Calculated properties

Compound & Space group & Theory & Remark & Result & experimental value \\
\hline
rock-salt RbBr & Fm-3m & DFT (r2SCAN) & - & lattice parameter a 6.927 angstrom & a = 6.85 Å (rock-salt, 298 K) \\
MgFe2O4 & Imma & AM05 & - & lattice parameter a 5.824 angstrom; b 5.957 angstrom; unit-cell edge length c 8.209 angstrom & - \\
SnCs$_2$I$_6$ double perovskite & - & DFT-PBEsol & - & lattice parameter a 11.555 angstrom & a = 11.534 Å (10 K, time-of-flight neutron powder diffraction) \\
CaTi2O4-type Cr$_2$MgO$_4$ & - & DFT (r2SCAN) & - & atomization energy per atom 5.41 eV atom⁻¹ & - \\
monoclinic CuO & C2/c, no. 15 & PBE+D3 & the same as without the splitting, since it is a metal in PBE+D3 & highest vibrational frequency at Γ including longitudinal-transverse optical splitting 530 cm^-1 & - \\
hexagonal Na$_3$Sb & P6$_3$/mmc, no. 194 & vdW-DF3-opt2 & - & lattice parameter a 5.314 angstrom; unit-cell edge length c 9.442 angstrom & a = 5.366, c = 9.515 Å (hexagonal) \\
zincblende GaP & - & rev-vdW-DF2 & - & C$_{33}$ 126 GPa; C$_{44}$ 64.7 GPa; C$_{66}$ 64.7 GPa & C44 70.5 GPa (single crystal, 298 K) \\
NiLuSi$_3$ & Cmmm, no. 65 & PBE0 & - & Debye temperature 497 K & - \\